compound & space group & case & method & remark & result & expt. \\
\hline
MgZnSe$_{2}$ & R$\bar{3}$m, No. 166 & (0001)-plane biaxial strain: -2% & PET-MAD-S 1.6 (machine-learned potential) & - & volume 19.2 Å³ per atom & - \\
LuAuF6 & #148 & fixed YAuF6 cell & GGA-PBEsol & - & mean distance to the nearest neighbour 2.108 Å; mean distance from the Lu site to its 6 nearest neighbours 2.107 Å & - \\
YRh$_{2}$Ga$_{3}$ & P6/mmm, No. 191 & - & GGA-PBEsol & - & elastic constant C33 292.1 GPa; elastic constant C44 57.37 GPa; Drude plasma energy (mean over directions) 4.340 eV; Drude plasma energy (in the basal plane) 3.513 eV; Drude plasma energy (along c) 5.642 eV; resistivity times mean free path, ρλ (mean over directions) 13.13 10⁻¹⁶ Ω m² & - \\
Li2AlGaI8 & C2 & - & r2SCAN+D3(BJ) & doubtful: it includes the strain energy of another functional's geometry & energy of formation -1.16 eV per atom & - \\
ZnCd3S4 & P-43m & - & r2SCAN+D4 & - & volume 23.5 Å³ per atom & - \\
Y$_{2}$SiS & R$\bar{3}$m, No. 166 & - & WC & - & density of states within about 0.2 eV of the Fermi level 0.320 states/eV per atom; mean Fermi velocity 4.341 10⁵ m/s & - \\
SrCa2Sb2 & P-3m1 & - & GGA-PBEsol & - & volume 35.0 Å³ per atom & - \\
Sn$_{2}$Ge$_{3}$SiN$_{8}$ & R3m, No. 160 & -0.75% axial strain in the [0001] direction & AM05 & - & computed smallest direct gap 1.684 eV & - \\
Zr$_{6}$CO$_{5}$ & P4/mmm, No. 123 & - & GGA-PBEsol & - & density of states within about 0.4 eV of the Fermi level 0.327 states/eV per atom; shear modulus (Hill average) 105.6 GPa; Young's modulus (Hill average) 267.0 GPa; elastic constant C11 400.1 GPa; elastic constant C12 199.8 GPa; elastic constant C13 80.51 GPa & - \\
cristobalite-type aluminum phosphate & I$\bar{4}$, No. 82 & (001)-plane biaxial strain: -1% & HSE & - & volume 15.7 Å³ per atom & unstrained AlPO4 (P3121): volume = 12.89 Å³/atom (diffraction) \\
HfNb$_{3}$C$_{4}$ & Cmmm, No. 65 & - & HSE & - & elastic Debye temperature 731.2 K & - \\
silver aluminum selenide (AgAlSe$_{2}$) & P3m1, No. 156 & (0001)-plane biaxial strain: -0.5% & OFR2 & - & volume 20.8 Å³ per atom & unstrained AgAlSe2 (I-42d): volume = 23.83 Å³/atom (diffraction) \\
In$_{2}$PBi & I$\bar{4}$2d, No. 122 & - & GGA-PBEsol & - & volume 30.9 Å³ per atom & - \\
ZnCd$_{2}$Al$_{2}$Se$_{6}$ & P1, No. 1 & - & GGA-PBEsol & - & static permittivity 9.8 & - \\
InAl$_{2}$N$_{3}$ & Imm2, No. 44 & (010)-plane biaxial strain: -0.5% & PET-MAD-S 1.6 (machine-learned potential) & - & volume 11.8 Å³ per atom & - \\
Ge$_{4}$Si$_{3}$C & Pm, No. 6 & (100)-plane biaxial strain: -2.4% & r²SCAN & without LO-TO splitting & top optical phonon 597 cm⁻¹ & - \\
HfZr2VN4 & Pmmm & on the lattice of HfZr2TiN4 & GGA-PBEsol & doubtful & largest spin moment on one atom 1.086 μB & - \\
AgCuGa$_{2}$O$_{4}$ & P$\bar{6}$m2, No. 187 & - & r²SCAN & - & volume 11.4 Å³ per atom & - \\
Pb$_{2}$TeI$_{2}$ & R$\bar{3}$m, No. 166 & - & r2SCAN+rVV10+SOC & - & computed smallest direct gap 0.884 eV & - \\
Si$_{2}$CGe & Fmm2, No. 42 & -0.8% axial strain in the [001] direction & GGA-PBEsol & without LO-TO splitting & top optical phonon 686 cm⁻¹ & - \\
Zr$_{2}$Si$_{2}$TeSe & P4mm, No. 99 & - & PET-MAD-S 1.6 (machine-learned potential) & - & energy of formation -1.04 eV per atom & - \\
β-beryllium oxide & - & - & DFT-LDA & - & volume 7.0 Å³ per atom & volume = 6.97 Å³/atom (diffraction) \\
CaS3 & Aea2 & -2.25% biaxial strain in the (001) plane, other dimensions held & GGA-PBEsol & - & computed band gap 0.65 eV & - \\
Ag$_{2}$HgSiSSe$_{3}$ & Cm, No. 8 & - & HSE & - & energy of formation -0.38 eV per atom & - \\